[optB88-vdW] rock-salt TiN (space group #225), +0.75% (001) biaxial strain: mean atomic volume = 9.7 Å³ per atom [experimental value: unstrained TiN (Fm-3m): volume 9.51 Å³/atom (diffraction)]
[HSEsol] rutile TiO2, -1% (001) biaxial strain: calculated band-gap energy = 3.28 eV [experimental value: unstrained TiO2 (rutile, P42/mnm): band gap 3.05 eV (298 K)]
[LDA] alpha-TiO: density of states within about 0.2 eV of the Fermi energy = 0.400 states/eV per atom
[PBEsol] rutile MgF2 (space group #136), +1% (001) biaxial strain: a = 4.672 Å, length of lattice vector c = 3.036 Å, crystal density = 3.123 g cm⁻³, mean distance to the closest neighbouring atom = 1.999 Å, d_min(F–first shell) = 1.999 Å, maximum distance from F to its first-shell neighbors = 2.003 Å [experimental value: unstrained MgF2 (P42/mnm): density 3.148 g/cm³ (theoretical density); unstrained MgF2 (tetragonal, P42/mnm): a = 4.623, c = 3.052 Å (298 K)]
[MACE-MPA-0 (machine-learned potential)] GeS2 (space group #136): mean atomic volume = 20.9 Å³ per atom [experimental value: GeS2 (I-42d): volume 22.88 Å³/atom (diffraction)]
[r2SCAN] ZrMoSi (space group P-62m): crystal density = 7.085 g cm⁻³, mean distance to the closest neighbouring atom = 2.640 Å, a = 7.057 Å, length of lattice vector c = 3.509 Å, mean bond length between the Mo site and its 12 nearest neighbours = 2.897 Å
[revTPSS] MoCoNiSi6 (space group #107), at 6 gigapascals: density of states within about 0.2 eV of the Fermi energy = 0.280 states/eV per atom
[HSE06] PbCO3 (space group #160): calculated minimum direct band gap = 5.044 eV [experimental value: PbCO3 (Pnma): band gap 4.4 eV]
[r2SCAN] Au4Li (space group #166), -1.5% (0001) biaxial strain: density of states within about 0.2 eV of the Fermi energy = 0.258 states/eV per atom
[AM05] MgSc2C2 (space group #187), -1% (0001) biaxial strain (remark: without LO-TO splitting): highest optical phonon frequency at Γ = 619 cm⁻¹
[PBEsol] Si (space group #12), +0.8% (001) biaxial strain: a = 13.93 Å, b = 3.877 Å, length of lattice vector c = 6.300 Å, crystal density = 2.208 g cm⁻³, mean distance to the closest neighbouring atom = 2.343 Å, d_min(Si–first shell) = 2.317 Å [experimental value: unstrained Si (Fd-3m): density 2.33 g/cm³ (bulk)]
[non-SCC DFTB (tight binding)] SiO2 (space group #56), +3% (100) biaxial strain: energy relative to the unstrained structure = 15.09 meV/atom, average in-plane stress (tensile positive) = 6.236 GPa
[PBE] CsAgO (space group #139), -2% (001) biaxial strain: minimum optical phonon frequency ω_min at the Γ point (imaginary modes negative) = 32.49 cm⁻¹
[PET-OMat-S+D3(BJ) (machine-learned potential)] LiSbSe2 (space group I41/amd), -1.5% biaxial strain in the (100) plane: mean atomic volume = 21.4 Å³ per atom
[LDA] Cd4Pb2SeS5 (space group #156) (remark: doubtful): electron effective mass m* = 0.20 mₑ
[MACE-MPA-0+D3(BJ) (machine-learned potential)] MgZn3O4 (space group Pmm2), -0.75% biaxial strain in the (001) plane: energy relative to the unstrained structure = 0.418 meV/atom, average in-plane stress (tensile positive) = -0.751 GPa
[SevenNet-l3i5 (machine-learned potential)] LaBiTi2O6 (space group #123): bulk modulus B = 158 GPa
[PBEsol] LiRhPtBi (space group F-43m): E_form = -0.22 eV atom⁻¹
[r2SCAN] CdZnW4O10 (space group #38): E_form = -1.67 eV atom⁻¹
[HSE06@PBE] HCl (space group #107), at 3 gigapascals: calculated band-gap energy = 6.03 eV
[r2SCAN] Ba4PdO6 (space group #167), +0.8% (10-10) biaxial strain: mean atomic volume = 17.6 Å³ per atom
[PBE] TaNbO5 (space group #6), +0.75% axial strain in the [001] direction (remark: doubtful: the cell's symmetry or starting geometry may have kept it from a lower structure): electron effective mass m* = 0.48 mₑ
[rSCAN] Mg2CuGe (space group #216): mean atomic volume = 17.1 Å³ per atom
[r2SCAN] ZrO2 (space group P42/nmc): bulk modulus B = 188 GPa [experimental value: ZrO2 (phase not stated): bulk modulus 212 GPa]